Within GGA-PBEsol, the (010) face of Pb<sub>3</sub>SSe<sub>2</sub> [C2/c] (19.2 Å film) is found to have a valence band maximum below the vacuum level of 4.36 eV.
The (100) face of GeSiCSn [Pmm2] (5.4 Å film) was studied in HSE, where its calculated band-gap energy equals 0.00 eV.
Within r²SCAN, the (100) face of La<sub>5</sub>IrGa<sub>2</sub> [Pbam] (19.8 Å film) is found to have a surface energy σ of 0.74 J/m^2.
Within r²SCAN, ordered AgGe<sub>0.5</sub>Si<sub>0.5</sub>S<sub>2</sub> [Pmn2<sub>1</sub>] (remark: doubtful) is found to have a directionally averaged hole effective mass (harmonic mean) of 0.522 mₑ.
A Bi substitutional on Sn (BiSn) in Zr<sub>5</sub>BSn<sub>3</sub> [P6<sub>3</sub>/mcm] (1 in 12) was studied in HSE (remark: doubtful: it includes the strain energy of another functional's geometry), where its substitutional energy equals 0.22 eV.
Within r²SCAN, the (11-20) face of ordered Cd<sub>0.5</sub>Zn<sub>0.5</sub>Se [R3m] (10.3 Å film) is found to have a valence band maximum below the vacuum level of 5.95 eV.
Mg<sub>4</sub>IrPdGe<sub>2</sub> [P-6m2] was studied in optB88-vdW, where its DOS within ~0.4 eV of E<sub>F</sub> equals 0.193 states/eV per atom.
A neutral Ni vacancy (site 1 of 2) in PtNi6Sn [P-6m2] (24-atom cell) was studied in r²SCAN, where its mean outward displacement of first-shell atoms from the defect site equals -0.019 angstrom and its largest displacement magnitude among host-lattice atoms equals 0.159 angstrom.
An I substitutional on Se (ISe) in AgCu<sub>8</sub>Se<sub>6</sub> [R-3] (1 in 12) was studied in MACE-MPA-0 (machine-learned potential) (remark: doubtful: the cells may differ in a second way, such as a distortion that only some of them made, so their differences needn't come from the stated change), where its substitutional energy equals -0.12 eV.
Within r²SCAN, a neutral Al vacancy (VAl) in strontium aluminum niobate [I4/m] (40-atom cell, from the pure elements) (remark: doubtful: it includes the strain energy of another functional's geometry) is found to have a formation energy of 13.67 eV.
A La substitutional on Ti (LaTi) in cubic dititanium carbide (1 in 32) was studied in LDA, where its DOS within ~0.4 eV of E<sub>F</sub> equals 0.578 states/eV per atom.
Within HSE, the (010) face of MgBi<sub>2</sub>O<sub>4</sub> [C2/m] (5.0 Å film) is found to have a surface energy σ of 0.94 J/m^2.
Within GGA-PBEsol, the (100) surface of Co3Ni [Pmmn] (7.9 Å film) is found to have a work function φ of 5.18 eV.
The (101) face of LaSc<sub>5</sub>Rh<sub>4</sub> [P4/mmm] (12.6 Å film) was studied in rMS-RPBEl, where its calculated band-gap energy equals 0.00 eV.
Sb substituting for Se (next to 3 Mo) in NbMo3S4Se4 [Pmm2] (1 in 8) was studied in HSE06+D3(BJ), where its DOS within ~0.4 eV of E<sub>F</sub> equals 0.369 states/eV per atom.
Within PET-OMat-S (machine-learned potential), VMnFeAl [F-43m] (remark: without LO-TO splitting) is found to have a highest-frequency Γ mode without LO–TO splitting of 371 cm^-1.
The (010) face of CaMgPd [Pnma] (8.6 Å film) was studied in r²SCAN+SOC (remark: doubtful: it includes the strain energy of another functional's geometry), where its surface energy σ equals 0.93 J/m^2.
The (001) surface of Hf2Sb [I4/mmm] (4.7 Å film) was studied in HSEsol, where its calculated band-gap energy equals 0.00 eV.
Within AM05, a neutral Co-on-Ta antisite (CoTa) in TaIrCoAl [P4mm] (32-atom cell) is found to have a DOS within ~0.4 eV of E<sub>F</sub> of 0.639 states/eV per atom.
Within GGA-PBEsol, Ta2V2CN3 [P3m1] is found to have a second-order elastic constant C<sub>33</sub> of 416.9 GPa, a second-order elastic constant C<sub>44</sub> of 23.78 GPa, a ν<sub>H</sub> of 0.431, a longitudinal sound velocity v<sub>l</sub> (polycrystalline) of 5.578 km s⁻¹, an isotropic aggregate V<sub>S</sub> of 1.937 km s⁻¹ and an elastic Debye temperature θ<sub>D</sub> of 287.6 K.
Within r²SCAN, the neutral O interstitial (O<sub>i</sub>) in TlNiGaF<sub>6</sub> [P312] (27-atom cell, from the pure elements) is found to have a formation energy of 2.20 eV.
Within GGA-PBEsol, a Bi substitutional on Ru (BiRu) (next to 8 Ru and 6 Si) in Ru<sub>5</sub>Si<sub>3</sub> [Pbam] (1 in 20) is found to have a DOS within ~0.4 eV of E<sub>F</sub> of 0.619 states/eV per atom.
A neutral Ru-on-Sc antisite (RuSc) in ScRuPtSn [I-4m2] (32-atom cell, from the pure elements) was studied in rev-vdW-DF2 (remark: doubtful: it includes the strain energy of another functional's geometry), where its formation energy equals 3.17 eV.
TiNb4 [C2/m] was studied in r²SCAN, where its minimum atomic pair distance r<sub>min</sub> equals 2.802 angstrom.
Within HISS, a two-dimensional structure of ordered GeS<sub>0.5</sub>Te<sub>0.5</sub> [Pmc2<sub>1</sub>] (1 layer) is found to have a valence band maximum below the vacuum level of 4.74 eV.
Ge substituting for Sb (site 3 of 3) in Ga6AlAsSb6 [Imm2] (1 in 12) was studied in r²SCAN, where its lattice constant a equals 4.258 angstrom, its b-axis length equals 29.96 angstrom, its unit-cell parameter c equals 6.028 angstrom, its average of the 4 shortest interatomic distances from the doping site equals 2.464 angstrom and its volumetric strain based on volume per atom equals -1.651 %.
Mg<sub>6</sub>CrWN<sub>8</sub> [Cm] was studied in mTASK, where its CBM effective mass equals 2.32 mₑ.
A Si substitutional on Bi (SiBi) (site 3 of 4) in Bi<sub>4</sub>Ta<sub>2</sub>O<sub>11</sub> [P-1] (1 in 8) was studied in HSE, where its calculated largest E<sub>g</sub> near the Fermi energy equals 2.833 eV and its calculated energy gap between occupied and unoccupied states equals 0.000 eV.
Experimentally, SiO2 (P3121) has a formation enthalpy of -910.9 kJ/mol (298 K, Kubaschewski thermochemical tables). keatite (SiO2) [P43212] was studied in GGA-PBEsol, where its ΔH<sub>f</sub> equals -2.85 eV/atom.
A sheet of HfSSe [C2/m] (1 layer) was studied in r²SCAN+D3(BJ), where its directionally averaged hole effective mass (harmonic mean) equals 0.208 mₑ.
Within GGA-PBEsol, Ni<sub>9</sub>CuSi<sub>2</sub> [P4/mmm] is found to have a DOS within ~0.4 eV of E<sub>F</sub> of 1.062 states/eV per atom, a DOS spin polarization near E<sub>F</sub> of -22.03 % and a maximum local spin moment of 0.386 Bohr magnetons.
Within GGA-PBEsol, the (101) face of Hf<sub>4</sub>FePt [P4/mcc] (8.3 Å film) is found to have a surface energy σ of 2.08 J/m^2.